First-principles data

LiGdF4 (I41/a) by r2SCAN+rVV10 → bulk modulus B0 87 GPa [experimental value: bulk modulus = 76 GPa (Birch-Murnaghan fit)]
RhAs3 (Im-3) by DFT-PBE → length of lattice vector a 8.565 Å [experimental value: a = 8.443 Å]
EuLi2GeS4 (I-42m) by DFT-PBE → length of lattice vector a 6.554 Å, c-axis lattice parameter 7.741 Å [experimental value: a = 6.545, c = 7.696 Å]
full-Heusler Ni2HfSn (Fm-3m) by r2SCAN+rVV10 → cohesion energy 5.50 eV atom⁻¹
B1 LiF, structure from r2SCAN with the rVV10 vdW correction by DFT-r2SCAN (remark: of the electrons alone, at long wavelengths) → refractive index 1.41, birefringence 0.000 [experimental value: refractive index = 1.4 (at 1000 nm)]
FeB-type HfSi (Pnma) by AM05 → formation energy -0.9 eV atom⁻¹ [experimental value: formation enthalpy = -34 kcal/mol (298 K, listed as formation energy)]
demicheleite-(Br) (BiSBr) by HSE06+D3 → formation energy -0.6 eV atom⁻¹ [experimental value: formation enthalpy = -168 kJ/mol (give or take 0.02, at 298 K, from decomposition pressures)]
zinc-blende AlP by DFT-r2SCAN → formation energy -0.7 eV atom⁻¹ [experimental value: formation enthalpy = -39.3 kcal/mol (298 K)]
Hf5Sn3 (P63/mcm) by PBE0 → formation energy -0.5 eV atom⁻¹
CdHgSBr (Cmmm) by revPBE+D3 → calculated energy band gap 0.0 eV [experimental value: CdHgSBr (orthorhombic): band gap = 2.41 eV]
NaNO2 (Imm2) by DFT-PBE → length of lattice vector a 3.660 Å, lattice parameter b 5.475 Å, c-axis lattice parameter 5.617 Å [experimental value: a = 3.502, b = 5.379, c = 5.521 Å (30 K, diffraction, on the paper's own axes)]
Tl6SI4 (P4/mnc) by vdW-DF3-opt2 → length of lattice vector a 9.147 Å, c-axis lattice parameter 9.631 Å [experimental value: a = 9.176, c = 9.588 Å (293 K, diffraction)]